Calculated properties

PBEsol run on Hf3Si3N8 (P31c) finished: hole mass (harmonic mean over directions) = 1.089 m_e
revTPSS run on LaBiSc2O6 (P3m1, #156) finished: computed smallest direct gap = 1.998 eV
HSE06 run on LaBi2FeO6 (R3, #146) finished: net moment = 0.5 μB/atom
PBE+D3(BJ) run on indium monotelluride (P-6m2, #187) finished: computed smallest direct gap = 0.190 eV; vs experiment: InTe (I4/mcm): band gap 0.22 eV (polycrystal, optical absorption)
PBEsol run on indium monosulfide, sheet, in-plane εxx = εyy = +2.4% finished: electron affinity = 4.7 eV
PET-OMat-S (machine-learned potential) run on Nb2ZrTi2N5 (Cm, #8) (remark: without LO-TO splitting) finished: top optical phonon = 608 cm-1
LDA run on ZrSi5N8 (I-4, #82), (001) in-plane biaxial strain of +0.75% (remark: doubtful) finished: mean electron mass = 1.23 m_e
PBEsol run on Na6SiWO8 (P2, #3) (remark: doubtful) finished: hole mass (harmonic mean over directions) = 2.907 m_e